First-principles data

* tetragonal Ta3B2 (No. 127), substitutional Te on the B site (Te(B)), 1 in 12: DFT (r2SCAN) substitutional energy 5.06 eV
* hexagonal Al3NiIr2Ti3 (No. 189): optB88-vdW electronic DOS in a window of about ±0.4 eV centered on the Fermi energy 0.481 states/eV per atom
* W2BC2 (Imm2): revTPSS (remark: doubtful: it includes the strain energy of another functional's geometry) E_f 0.38 eV/atom
* tetragonal NiSi2 (No. 139), substitutional Mn on the Ni site (Mn(Ni)), under -0.75% of biaxial strain in the (001) plane, 1 in 8: DFT-PBEsol substitutional energy -0.24 eV
* rhombohedral Zn3Mg4 (No. 148): DFT-PBEsol electronic DOS in a window of about ±0.4 eV centered on the Fermi energy 0.315 states/eV per atom
* trigonal Bi2PtSc6 (No. 157), neutral interstitial Sc (Sc(i)), 27-atom cell, from the pure elements: hybrid DFT (HSE06) (remark: doubtful: it includes the strain energy of another functional's geometry) E_form 2.68 eV
* monoclinic Al4ScLa (No. 12), neutral antisite Sc on the La sublattice (Sc(La)), 36-atom cell: DFT (r2SCAN) average outward breathing displacement of the defect's nearest neighbours -0.065 Å, maximum host-atom displacement 0.082 Å
* SnZrBr6 (R-3): DFT-PBEsol bulk modulus B0 17 GPa
* cubic NiCr4InSe8 (No. 216), neutral Cr vacancy defect (Vac(Cr)), 28-atom cell: DFT (r2SCAN) electronic DOS in a window of about ±0.4 eV centered on the Fermi energy 0.274 states/eV per atom, spin polarization near EF 5.16 %, total magnetization of the cell 23.84 Bohr magnetons, largest atomic spin magnetic moment 3.098 Bohr magnetons
* YFe4Sn6, (001) film, about 9 Å thick (on the ordered crystal's own axes), with Pb for the outermost Sn: AM05 work function φ 3.80 eV
* orthorhombic InBiS3 (No. 62): hybrid DFT (HSE06) theoretical largest Eg near the Fermi energy 2.263 eV, theoretical energy gap between occupied and unoccupied states 2.263 eV; vs experimental value: InBiS3 (Pnma): band gap = 1.3 eV (film, 500 nm, optical absorption)
* Co2HfSi2 (I4/mmm), Bi substituting for Si, 1 in 10: DFT (r2SCAN) substitutional energy 4.21 eV
* monoclinic Sn2Cu9Mg (No. 12), neutral Cu vacancy defect (Vac(Cu)) (site 3 of 3), 36-atom cell: hybrid DFT (HSE06) electronic DOS in a window of about ±0.4 eV centered on the Fermi energy 0.277 states/eV per atom
* (100) tetragonal W8Nb surface (No. 139), 14.3 Å film: DFT (r2SCAN) work function φ 4.35 eV
* (100) orthorhombic CuKO2 surface (No. 63), 8.9 Å film: PET-MAD-S 1.6 (machine-learned potential) surface energy 0.29 J m⁻²
* tetragonal Ga2NiCo2IrMn2 (No. 115): DFT-PBEsol unit-cell parameter a 4.095 Å, unit-cell edge length c 5.738 Å
* (010) monoclinic Y6Sb5Se surface (No. 12), 6.4 Å film: DFT-PBEsol surface energy 1.24 J m⁻²
* (100) tetragonal AlMoHf6 surface (No. 139), 9.0 Å film: hybrid DFT (HSE06) work function φ 4.03 eV
* (100) tetragonal ordered Cs0.5Li0.5I surface (No. 129), 11.0 Å film: rev-vdW-DF2 electron affinity (EA) 2.07 eV
* LaCu2GaSn (P4/nmm): SevenNet-0 (machine-learned potential) (remark: without LO-TO splitting) highest Γ-point phonon frequency 190 cm-1
* tetragonal NiTiHfSi2 (No. 119), substitutional Sc on the Hf site (Sc(Hf)), 1 in 5: DFT (r2SCAN) substitutional energy -0.57 eV
* β-Lu2Si2O7, substitutional Re on the Si site (Re(Si)), 1 in 6: optB88-vdW (remark: doubtful: it includes the strain energy of another functional's geometry) substitutional energy 7.45 eV
* MgCd5Te6 (Cm), (010) surface, 6.9 Å film: DFT (r2SCAN) electron affinity (EA) 3.57 eV
* (010) monoclinic MnAg3F7 surface (No. 8), 7.1 Å film: HSE03 largest atomic spin magnetic moment 2.676 Bohr magnetons
* orthorhombic RuSrO3 (No. 20), substitutional K on the Sr site (K(Sr)) (10-fold site), 1 in 8: MACE-MPA-0 (machine-learned potential) substitutional energy 2.92 eV
* monoclinic Rb3BAs2 (No. 15): DFT-PBEsol E_f -0.31 eV/atom
* monoclinic W2CuZnS8 (No. 5): BEEF-vdW electronic DOS in a window of about ±0.4 eV centered on the Fermi energy 0.346 states/eV per atom
* tetragonal CuCo2Ti2 (No. 127): PET-OMat-S (machine-learned potential) (remark: without LO-TO splitting) highest Γ-point phonon frequency 295 cm-1
* alpha-VIr (Cmmm), (100) surface, 5.8 Å film: r²SCAN+SOC work function φ 4.63 eV
* orthorhombic V2TiHf3Si4Ge2 (No. 25): DFT-PBEsol mass density 8.462 g cm⁻³, average nearest-neighbor distance ⟨dNN⟩ 2.575 Å, unit-cell parameter a 3.704 Å, lattice parameter b 4.476 Å, unit-cell edge length c 11.16 Å, average nearest-neighbor distance around Ti (CN = 12) 2.844 Å
* Cd2Si2As3P (C2): HISS hole eff. mass (directional harmonic avg.) 0.227 m0
* NiBi2PtO6 (R3): PBEsol+DMFT largest paramagnetic-state d-shell local moment at long times 1.851 Bohr magnetons, max. d-shell μ_inst 1.897 Bohr magnetons